Calculated properties

ordered PbZr₀.₅Ti₀.₅O₃ in No. 87
functional: GGA-PBEsol
remark: doubtful
mean electron mass: 0.79 electron masses

wurtzite aluminum phosphide in No. 186
functional: GW (G₀W₀@LDA)
theoretical band gap: 2.77 eV
experiment: AlP (phase not stated): band gap 2.5 eV (rounded value)

YMoSe₃ in No. 156, biaxially strained by +3.6% in the (0001) plane, cell otherwise fixed
functional: LDA
net moment: 0.31 μB per atom

LiNbO3-type lithium tantalate, +2.4% isotropic strain within the (0001) plane
functional: GGA-PBE
volume: 11.2 Å³ per atom
experiment: unstrained LiTaO3 (R3c): volume 10.56 Å³/atom (diffraction)